ZrSeTe (P-6m2, no. 187); PBE+D3(BJ); atomic volume 26.5 Å^3/atom
Al2InP3 (Imm2, no. 44); MACE-MPA-0+D3(BJ) (machine-learned potential); atomic volume 22.0 Å^3/atom
ZnCdO2 (P3m1, no. 156), uniaxial strain ε = -2% along [0001]; SevenNet-l3i5 (machine-learned potential); atomic volume 14.6 Å^3/atom
Si4C3Ge (P3m1, no. 156); DFT (LDA); atomic volume 12.7 Å^3/atom
Ti2PbCaO6 (P4mm, no. 99), uniaxial strain ε = +1.2% along [110]; DFT (LDA); atomic volume 11.6 Å^3/atom
Cu2Mg (Fd-3m, no. 227), under 10 GPa; SevenNet-0 (machine-learned potential); atomic volume 13.2 Å^3/atom; vs experiment: Cu2Mg (Fd-3m) at ambient pressure: volume 14.42 Å³/atom (diffraction)
MoW2Nb (Pm, no. 6), uniaxial strain ε = +0.75% along [100]; PET-MAD-S 1.6 (machine-learned potential); atomic volume 16.4 Å^3/atom
SnGeTiSiO8 (I-4m2), at 10 GPa; DFT-PBEsol; atomic volume 10.2 Å^3/atom
GeSi15 (Amm2, no. 38), (010) biaxial strain, ε = +1.5%; CHGNet 0.3.0 (machine-learned potential); atomic volume 21.0 Å^3/atom
Al2Tl2SO3 (R-3m, no. 166); DFT-PBE; atomic volume 20.3 Å^3/atom
Sn2HfS6 (C2/m, no. 12); PBE+D3(BJ); atomic volume 22.4 Å^3/atom
Ba2SiN2Cl2 (C2/m), at 2 GPa; DFT-PBE; atomic volume 25.3 Å^3/atom
hexagonal-diamond germanium, uniaxial strain ε = -1.5% along [11-20]; Tersoff (force field); atomic volume 22.4 Å^3/atom; vs experiment: unstrained Ge (Fd-3m): volume 22.63 Å³/atom (298 K, diffraction)
Ga3PAs2 (P3m1), -3% uniaxial strain along [1-100]; MACE-MPA-0 (machine-learned potential); atomic volume 22.4 Å^3/atom
Mo3Si5C8 (P3m1, no. 156), (0001) biaxial strain, ε = -0.75%; DFT (LDA); atomic volume 10.9 Å^3/atom
TiWO4 (Cmmm, no. 65), (010) biaxial strain, ε = +2%; DFT-PBEsol; atomic volume 11.1 Å^3/atom
WPI (P-6m2, no. 187); PBE+D3(BJ); atomic volume 19.7 Å^3/atom
AlB3N4 (Imm2, no. 44), under 1 GPa; PBE+D3(BJ); atomic volume 9.6 Å^3/atom
Li4SiGeO6 (Cm), +2.4% uniaxial strain along [001]; PET-OMat-S (machine-learned potential); atomic volume 10.7 Å^3/atom
Re2W2S4TeSe3 (Pm, no. 6); PBE+D3(BJ); atomic volume 19.0 Å^3/atom
Al3Pt2 (P-3m1, no. 164), under 5 GPa; DFT-r2SCAN; atomic volume 15.5 Å^3/atom
C15 Bi2K; PBE+D3(BJ); atomic volume 35.3 Å^3/atom
lithium nickel oxide (C2/m, no. 12), (100) biaxial strain, ε = +1.5%; MACE-MPA-0 (machine-learned potential); atomic volume 9.0 Å^3/atom
NbNaOH3 (P-1, no. 2), under 9 GPa; DFT-r2SCAN; atomic volume 9.4 Å^3/atom